Simulation summary

CsAlGeSe4 (I-4) by HSE06 hybrid DFT => computed band-gap energy 3.1 eV
tetragonal BiNbO4 (I41/amd) by HSE06 hybrid DFT => computed band-gap energy 3.9 eV [expt.: BiNbO4 (Pnna): optical gap = 3.08 eV (at an unstated temperature, by diffuse reflectance, on a polycrystal)]